{"compound": "TeO3", "space_group": "R-3c", "system": "+0.8% uniaxial strain along [0001]", "method": "LDA", "theoretical smallest direct gap [eV]": 1.223}
{"compound": "Mg2Al2Te4Se", "space_group": "P-3m1", "system": "-0.5% uniaxial strain along [1-100]", "method": "ωB97X", "theoretical smallest direct gap [eV]": 6.113}
{"compound": "KScO2", "space_group": "P63/mmc", "system": "on the lattice of RbScO2", "method": "r2SCAN", "theoretical smallest direct gap [eV]": 4.527}
{"compound": "H1 Te1 Y1", "space_group": "C2/m, monoclinic", "method": "rVV10", "theoretical smallest direct gap [eV]": 0.616}
{"compound": "S2 Te1 Zn3", "space_group": "I2_12_12_1, orthorhombic", "system": "+1% biaxial strain in the (001) plane", "method": "HSE06", "theoretical smallest direct gap [eV]": 1.979}
{"compound": "Sr2V2O7", "space_group": "C2/m", "system": "on the lattice of Ba2V2O7", "method": "BLYP", "theoretical smallest direct gap [eV]": 3.320, "measured": "unstrained Sr2V2O7 (P-1): band gap = 2.97 eV (powder, UV-visible absorption edge)"}
{"compound": "O4 Pb1 Zr1", "space_group": "I-4m2, tetragonal", "method": "HSE06", "theoretical smallest direct gap [eV]": 3.357}
{"compound": "MgHfIrAl", "space_group": "F-43m", "method": "HSE06", "theoretical smallest direct gap [eV]": 1.987, "median of the optical transition energies [eV]": 4.318}
{"compound": "H1 Se1 Tl1", "space_group": "P-1, triclinic", "method": "r2SCAN+D3(BJ)", "theoretical smallest direct gap [eV]": 0.751}
{"compound": "K2 Na1 O4 Sb1", "space_group": "I-4, tetragonal", "method": "DSH", "theoretical smallest direct gap [eV]": 6.997}
{"compound": "Ga3VO7", "space_group": "R3m", "method": "sX-LDA", "theoretical smallest direct gap [eV]": 4.994}
{"compound": "Ge1 Mg2 O4", "space_group": "Cmc2_1, orthorhombic", "method": "PBEsol", "theoretical smallest direct gap [eV]": 3.416, "measured": "Ge1 Mg2 O4 (spinel, Fd-3m): optical gap = 5.1 eV (film, spectroscopic ellipsometry)"}